DFT results

AM05 predicts that α-quartz GeO2 [P3_221, no. 154] has a calculated band gap of 3.36 eV. Experimentally, it has a band gap of 6.6 eV (hexagonal, quartz type).

DFT (PBEsol) predicts that RbAlO2 [Fd-3m, no. 227] (under biaxial strain of +0.8% in the (111) plane) (remark: doubtful) has a hole mass (harmonic mean over directions) of 1.482 m_e.

PET-OMat-S (machine-learned potential) gives LaGa2N3 [P-3m1, no. 164] an elastic constant C11 of 200.8 GPa, an elastic constant C12 of 106.8 GPa, an elastic constant C13 of 77.36 GPa, an elastic constant C33 of 306.2 GPa and an elastic constant C44 of 49.31 GPa.

DFT (PBEsol) predicts that beta-Ge3N4 [P63/m] (remark: without LO-TO splitting) has a highest zone-center phonon frequency of 890 cm-1. Measurements on Ge3N4 (Fd-3m) find a highest zone-centre phonon of 854 cm⁻¹ (polycrystal, Raman).

DFT (PBEsol) gives LiScO2 [R-3m] (remark: doubtful) a mean electron effective mass of 0.96 m_e.

GFN1-xTB (tight binding) predicts that AlB5N6 [P-62m, no. 189] (biaxially strained by +4.5% in the (0001) plane, cell otherwise fixed) (remark: doubtful: it relaxed to a cell whose proportions differ from the given one's by over 8%) has a calculated smallest direct gap of 1.848 eV.

Stillinger-Weber (force field) predicts that Hg5S4Se [Imm2, no. 44] (remark: without LO-TO splitting) has a highest zone-center phonon frequency of 346 cm-1.

DFT (PBE) predicts that ScTi4TaGa8 [C2/m, no. 12] (under uniaxial strain of -2% in the [001] direction) has a calculated band gap of 0.00 eV.